Calculated properties

optB88-vdW gives 3R-TaS2 (R3m) (-3% uniaxial strain along [0001]) a volume of 19.0 A^3/atom. As measured, unstrained TaS2 (Fmm2) has a volume of 35.06 Å³/atom (diffraction).

MACE-MPA-0 (machine-learned potential) gives Ga$_2$Pd$_2$SrBa (P-3m1) a volume of 26.5 A^3/atom.

HSE06 hybrid DFT gives zinc-blende beryllium sulfide (F-43m) ((110) in-plane biaxial strain of -1%) a volume of 14.1 A^3/atom.

r2SCAN+D3(BJ) gives In2Ga6Se7S (P3m1) (+1% biaxial strain in the (0001) plane) a volume of 25.7 A^3/atom.

GGA-PBEsol predicts that ZnC$_4$H$_4$O$_4$ (C2) has a volume of 10.7 A^3/atom. In the lab, it shows a volume of 10.35 Å³/atom (293 K, diffraction).

WC predicts that Pt$_3$KCsSe$_4$ (Fmm2) has a volume of 27.8 A^3/atom.

GGA-PBEsol gives Cd4SSeTe2 (P3m1, no. 156) a volume of 30.1 A^3/atom.

r2SCAN+rVV10 gives Pb$_2$Sn$_2$STe$_2$Se (Pm) a volume of 30.4 A^3/atom.

r2SCAN+SOC predicts that IrSbP (P2$_1$/c) ((001) in-plane biaxial strain of -3%) has a volume of 17.9 A^3/atom.

GAM gives pyrite-type magnesium peroxide ((001) in-plane biaxial strain of -4.5%) a volume of 9.2 A^3/atom.

DFT-LDA gives Sc2S2Se (Immm) a volume of 21.3 A^3/atom.

GGA-PBEsol predicts that NiCo$_2$Ru$_2$ (P2/m) has a volume of 11.8 A^3/atom.

MACE-MPA-0 (machine-learned potential) predicts that Al$_4$Co$_5$Si (P4/mmm) has a volume of 11.3 A^3/atom.

r2SCAN+D3(BJ) gives SrTiF5 (C2/c) a volume of 16.4 A^3/atom.

vdW-DF-C09 predicts that PdBaO$_3$ (Pm-3m) has a volume of 13.3 A^3/atom.

GGA-PBEsol predicts that NiPtHfSi$_2$ (I-4m2) has a volume of 14.5 A^3/atom.